Calculated properties

In5PAs3Sb (R3m) was studied in PBEsol, where its shear modulus (Hill average) equals 24.52 GPa, its Young's modulus (Hill average) equals 63.86 GPa, its elastic constant C11 equals 90.55 GPa, its elastic constant C12 equals 38.55 GPa, its elastic constant C13 equals 31.68 GPa and its elastic constant C33 equals 99.60 GPa.

Within PBEsol, tetragonal YLuH4 (P4/nmm, no. 129) (m/n superlattice, m = 2, n = 2) is found to have a phonon-limited resistivity at 300 K of 12.4 μΩ cm.

cubic NbV2Mo (F-43m, no. 216) was studied in r2SCAN, where its density of states within about 0.2 eV of the Fermi level equals 1.330 states/eV per atom, its mean Fermi velocity equals 4.269 10⁵ m/s, its Drude plasma energy (mean over directions) equals 7.460 eV and its resistivity times mean free path, ρλ (mean over directions) equals 4.639 10⁻¹⁶ Ω m².

Within r²SCAN+D3(BJ), tetragonal RbScO2 (I-42d, no. 122) (P = 3 GPa) is found to have a volume of 17.6 Å³ per atom. When RbScO2 (P63/mmc) at ambient pressure is measured, the volume is 14.63 Å³/atom (diffraction).

BiSeCl (R3m) was studied in RPA@r²SCAN (remark: doubtful: it includes the strain energy of another functional's geometry), where its formation energy equals -0.71 eV per atom.

Within PBEsol, Mg3Zn2O5 (R-3m) is found to have a lowest optical phonon at the zone centre (negative if imaginary) of 91.58 cm⁻¹, a mean electronic relative permittivity of 3.841, a mean lattice thermal conductivity at 300 K of 9.474 W/(m K), a lattice thermal conductivity across the c axis at 300 K of 11.08 W/(m K), a lattice thermal conductivity along the c axis at 300 K of 6.254 W/(m K) and a mean lattice thermal conductivity at 300 K with a single isotope of each element of 9.721 W/(m K).

Within r2SCAN, monoclinic In2AlP2As (Cm, no. 8) is found to have a lowest optical phonon at the zone centre (negative if imaginary) of 64.32 cm⁻¹, a mean lattice thermal conductivity at 300 K of 22.12 W/(m K) and a mean lattice thermal conductivity at 300 K with a single isotope of each element of 22.18 W/(m K).

tetragonal Ag2CuSbSe4 (I-42m, no. 121) was studied in PBEsol, where its lowest optical phonon at the zone centre (negative if imaginary) equals 39.53 cm⁻¹, its mean lattice thermal conductivity at 300 K equals 1.234 W/(m K), its lattice thermal conductivity across the c axis at 300 K equals 1.259 W/(m K), its lattice thermal conductivity along the c axis at 300 K equals 1.185 W/(m K) and its mean lattice thermal conductivity at 300 K with a single isotope of each element equals 1.238 W/(m K).

tetragonal Cs2BaCl2Br2 (I4/mmm, no. 139) (using the Cs2PbCl2Br2 cell parameters) was studied in r2SCAN (remark: without LO-TO splitting), where its highest zone-center phonon equals 305 cm⁻¹.

MgZnO2 (Pmmn) (+3% biaxial strain in the (100) plane) was studied in MN12-SX, where its theoretical smallest direct gap equals 4.440 eV. Measurements on MgZnO2 (alloy, P63mc) find a band gap of 4.5 eV (film).

Within PET-OMAD-S+D3(BJ) (machine-learned potential), rhombohedral ordered AlP0.5Sb0.5 (R3m, no. 160) (biaxially strained by -4.5% in the (10-10) plane) is found to have an energy relative to the unstrained cell of 36.37 meV/atom and a mean in-plane stress, positive in tension of -5.489 GPa.

SbOF (P21) was studied in rVV10, where its density equals 5.354 g/cm³, its mean distance to the nearest neighbour equals 2.063 Å, its lattice constant a equals 3.760 Å, its lattice constant b equals 4.180 Å, its lattice constant c equals 6.208 Å and its β of the conventional cell equals 94.68 °.